DFT results

With rev-vdW-DF2, we obtain for Ga3Se2S in P3m1, No. 156 ((0001) plane strained biaxially by -1.5%) an atomic volume of 23.3 Å^3/atom.

With MACE-MPA-0 (machine-learned potential), we obtain for tetragonal strontium zirconate an atomic volume of 14.4 Å^3/atom. Measurements on SrZrO3 (Pnma) find a volume of 13.79 Å³/atom (diffraction).

With DFT (r2SCAN), we obtain for BaSrNiSbO6 in F-43m, No. 216 ((001) plane strained biaxially by +1%) an atomic volume of 12.6 Å^3/atom.

Calculations on ordered Mg0.25Cd0.75Te in P-43m, No. 215 with PET-OMat-S (machine-learned potential) yield an atomic volume of 35.9 Å^3/atom.

Calculations on CdHgSn2S4 in I-42m with DFT (PBEsol) yield an atomic volume of 28.8 Å^3/atom.

With DFT (r2SCAN), we obtain for AgCu4S4 in P-3m1, No. 164 an atomic volume of 16.8 Å^3/atom.

Calculations on ScAl6GaAs8 in P3m1, No. 156 with hybrid DFT (HSE06) yield an atomic volume of 23.5 Å^3/atom.

With CHGNet 0.3.0+D3(BJ) (machine-learned potential), we obtain for RbIBr2 in R-3m (+1.2% uniaxial strain along [0001]) an atomic volume of 51.5 Å^3/atom.